Simulation summary

r²SCAN run on Na3CoH6 [Fm-3m] finished: density = 2.28 g/cm^3, formation energy with respect to competing phases = 20 meV atom⁻¹, atomization energy per atom = 2.49 eV per atom
r²SCAN run on SrNiSnH2 [P63/mmc] finished: E_f = -0.43 eV per atom
r2SCAN+D4 run on C3H3S2I [Fmm2] finished: V/N = 20.0 Å³/atom
HSE06 run on CuInSnSe4 [I-4] finished: calculated electronic band gap = 1.27 eV [experiment: CuInSnSe4 (tetragonal): band gap 0.71 eV]
r²SCAN run on Mn4RuCu [P4/nmm] finished: density = 7.85 g/cm^3, atomization energy per atom = 3.97 eV per atom, DOS at the Fermi level = 0.63 per eV per atom
PBE run on Ce2B7C [Pmc21] finished: E_f = -0.55 eV per atom
r²SCAN run on CuScW2O8 [P-1] finished: density = 7.02 g/cm^3, formation energy with respect to competing phases = 28 meV atom⁻¹, atomization energy per atom = 6.27 eV per atom
r²SCAN run on La2CuNiO5 [C2/c] finished: highest magnetic moment on any atom = 1.44 Bohr magnetons, magnetization = 0.00 T, energy advantage of parallel spin alignment over the best alternative arrangement = -27 meV per magnetic atom
HSE06 run on NaLuSn [Pnma] finished: calculated min. direct gap = 1.14 eV
HSE06 run on Mg3WO6 [R3] finished: calculated min. direct gap = 5.01 eV
r2SCAN+U run on CrClF2 [I41/amd] finished: calculated min. direct gap = 2.79 eV
r2SCAN+rVV10 run on Cs2CaSiTe4 [I-42m] finished: V/N = 39.3 Å³/atom
r²SCAN run on Li2CrO3 [Fddd] finished: V/N = 8.3 Å³/atom
r2SCAN+rVV10 run on Cs2LiYBi2 [Pmc21] finished: density = 5.04 g/cm^3, formation energy with respect to competing phases = 63 meV atom⁻¹, atomization energy per atom = 2.83 eV per atom
r2SCAN+U run on KMnBO3 [P213] finished: density = 2.93 g/cm^3, formation energy with respect to competing phases = 9 meV atom⁻¹
PBE run on cadmium metaphosphate [I4122] finished: V/N = 32.3 Å³/atom [experiment: CdP2O6 (C2/c): volume 13.41 Å³/atom (296 K, diffraction)]
r²SCAN run on Ba3Sb [I4/mmm] finished: V/N = 50.0 Å³/atom
HSE06 run on antiperovskite Ca3PbO finished: calculated electronic band gap = 0.41 eV
PBE run on YMgCo4 [F-43m] finished: magnetic moment per atom = 0.81 μ_B/atom
r2SCAN+U run on Ba2ScWO6 [I4/mmm] finished: E_f = -3.18 eV per atom
GW (G₀W₀@r2SCAN) run on RbKGa2H4 [Amm2] finished: calculated electronic band gap = 2.16 eV
PBE run on Na7Bi2 [Pn-3m] finished: calculated electronic band gap = 0.00 eV
r2SCAN+U run on K2CoO3 [P-1] finished: magnetic moment per atom = 0.00 μ_B/atom
PBE run on GdZnGa [P-6m2] finished: calculated electronic band gap = 0.00 eV